* Ni₂PdPt₃Sb₆ (R3̄): HISS calculated energy gap 0.0 eV
* Fr₂MgZnI₆ (P3̄m1): HSE06 calculated energy gap 3.2 eV
* zinc-blende AlP: HISS calculated energy gap 2.6 eV; vs experiment: band gap 2.45 eV (zincblende, 298 K, indirect)
* InGeCrF₆ (P3), -1.5% uniaxial strain along [11-20]: TASK calculated energy gap 2.2 eV
* gamma-TiAl: GW (G0W0@PBE) calculated energy gap 0.0 eV; vs experiment: TiAl (phase not stated): band gap 0 eV (metallic, no gap)
* ZnSe (R3m), on the lattice of ZnS: optB88-vdW calculated energy gap 1.9 eV; vs experiment: unstrained ZnSe (sphalerite, F-43m): band gap 2.58 eV (at Γ)
* Co2IrSi3 (P4/mmm): HSE06 calculated energy gap 0.0 eV
* Sc₈Zr₂ZnHg (I4/mmm), -1% uniaxial strain along [110]: PBEsol calculated energy gap 0.0 eV
* ZrTiNi₂Ge₄ (P4mm), at 5 GPa: rev-vdW-DF2 calculated energy gap 0.0 eV
* CsIF₆ (R3̄), +2% biaxial strain in the (10-10) plane, other dimensions held: GW (G0W0@HSE06) calculated energy gap 7.5 eV
* NaAuGeSe₂ (P2/c): DSH+SOC calculated energy gap 1.5 eV
* HgWN2 (P63/mmc): LAK calculated energy gap 0.0 eV
* SrSiAs₂ (I4̄2d): PBEsol calculated energy gap 0.6 eV
* Sn₃Ge₃Se₂Te₄ (Cm): LMBJ (remark: doubtful: the cell's symmetry or starting geometry may have kept it from a lower structure) calculated energy gap 0.6 eV
* Li₄SO₃H₄ (Pm): LDA calculated energy gap 3.5 eV
* Zr₂AuGa (P4/mmm): HSE06 calculated energy gap 0.0 eV
* Bi₂S₂Te (C2/m), -0.75% uniaxial strain along [100]: HSE06+D3(BJ) calculated energy gap 1.6 eV
* Mg₂Pt₃As (R3̄m): MS-PBEl calculated energy gap 0.0 eV
* Sc₂Te (I4/mmm), -3% biaxial strain in the (001) plane: HSE06 calculated energy gap 0.0 eV
* VSnS₂Se₂ (P3̄m1), +2% biaxial strain in the (0001) plane, other dimensions held: HSE06+D3(BJ) (remark: doubtful) calculated energy gap 0.5 eV
* Ti₂Rh (I4/mmm), -3.6% biaxial strain in the (001) plane: HISS calculated energy gap 0.0 eV; vs experiment: unstrained Ti2Rh (phase not stated): band gap 0 eV (a metal, no gap)
* ZnV₂O₆ (C2), +5.4% shear strain between [010] and [001]: EV93 calculated energy gap 2.6 eV; vs experiment: unstrained ZnV2O6 (C2/m): band gap 2.09 eV (powder, diffuse reflectance)
* Ti2Pt2Ni2InAl (P-4m2), at 9 GPa: HSE06 calculated energy gap 0.0 eV
* Ti3Ni2Au3 (P-62m): PBEsol+DMFT calculated energy gap 0.0 eV